Formula; Space group; Case; Functional; Remark; Result; measured
LiBe2GaSe4; I-42m; -; r2SCAN+rVV10; -; B_0 62 GPa; -
Y3AlO6; Cmc21; -; r2SCAN0; without LO-TO splitting; highest optical phonon frequency at Γ 778 1/cm; -
HgGa2Se3; C2/m; -; r2SCAN; -; ΔH_f -0.5 eV per atom; -
Ba2Bi3; Immm; -; r2SCAN+rVV10; -; volume per atom 39 Å³/atom; volume 38.43 Å³/atom (293 K, diffraction)
CdMn4Se8; F-43m; -; r2SCAN; -; ΔH_f -0.7 eV per atom; -
K3SiF7; P4/mbm; -; HSE06; -; theoretical band gap 8.6 eV; -
Mo3Co2N; P4132; (211) surface; r2SCAN; -; surface energy per unit area 2.7 J/m²; -
tetragonal BaO2; -; gap: own, wavelength: 589, thickness: 500; r2SCAN with independent particles and r2SCANh's gap, at 589 nm; -; "refractive index at 589 nm (for photon energies below the direct gap) 1.855; birefringence at 589 nm (if below the direct band gap) 0.132"; -
ZnGaPS; R3m; (01-15) surface; r2SCAN+rVV10; may be polar; surface energy per unit area 1.1 J/m²; -
Mg3Al2N4; C2/c; -; HSE06; -; "maximum directional lattice thermal conductivity κ_lat at T = 300 K (BTE with HSE06 force constants) 10.61 W/m-K; increase in lattice thermal conductivity on isotopic purification at 300 K (HSE06) 0.94 %"; -
MnH6C2P2O6; P-1; -; Boltzmann equation in r2SCAN; -; "proportion of κ_L due to wave-like phonon tunnelling at 300 K (Boltzmann equation, r2SCAN) 25.89 %; average phonon linewidth-to-frequency ratio at 300 K from the Boltzmann transport equation with r2SCAN 5.13 %"; -
Mo2RuB2; Pnnm; -; r2SCAN; -; "root-mean-square band velocity at E_F 2.83 10⁵ m/s; intraband plasma frequency for a-axis polarisation 2.86 eV; ħω_p,b 3.61 eV; c-axis plasma frequency 4.08 eV"; -